Ta2Ti3Mn [R-3m] / MACE-MPA-0 (machine-learned potential) / atomic volume: 16.1 Å^3/atom
Mo4Al3 [P6/mmm] / PET-MAD-S 1.6 (machine-learned potential) / softest optical mode frequency at q = 0 (negative if unstable): 155.7 cm⁻¹
Zr2Ag3 [P4/nmm], -1% biaxial strain in the (100) plane / r²SCAN / softest optical mode frequency at q = 0 (negative if unstable): 53.28 cm⁻¹
Mg2SnPbS2Se2 [Cm] / LDA (remark: doubtful: it includes the strain energy of another functional's geometry) / formation energy from the elements: -0.91 eV atom⁻¹
CaCo2SiGe [Fmm2] / GGA-PBEsol / electronic DOS in a window of about ±0.4 eV centered on the Fermi energy: 0.520 states/eV per atom
body-centered tetragonal indium metal / AM05 / atomic volume: 25.6 Å^3/atom; vs measured: volume 25.49 Å³/atom (diffraction)
SnSi5 [Cmc21] / LDA / shear modulus (VRH average): 38.06 GPa / isotropic Young's modulus in the Voigt–Reuss–Hill (VRH) scheme: 97.21 GPa / ν_VRH: 0.277 / HV (empirical estimate): 5.747 GPa / longitudinal wave speed cL in a polycrystal: 6.309 km/s
Mn2B2Si [Cmmm] / r²SCAN / atomic volume: 8.3 Å^3/atom